As measured, KNb3O8 (Cmcm) has a volume of 14.91 Å³/atom (diffraction). According to BEEF-vdW, orthorhombic KNb3O8 (potassium niobium oxide) (Cmcm, #63) has a volume of 15.8 Å³/atom.
Experiment gives AgI (P63mc) a C33 of 35.4 GPa (wurtzite, 298 K), a C44 of 3.73 GPa (295 K) and a C66 of 3.99 GPa (wurtzite, 298 K). At the PBE0 level, β-AgI shows an elastic constant C33 of 38.2 GPa, an elastic constant C44 of 4.9 GPa and an elastic constant C66 of 5.3 GPa.
According to LDA, half-Heusler MnIrSn has a formation energy of 0.08 eV/atom.
Experiment gives CaZrO3 (Pm-3m) a = 4.02 Å (diffraction). According to rVV10, cubic CaZrO3 has a lattice constant a of 4.148 Å.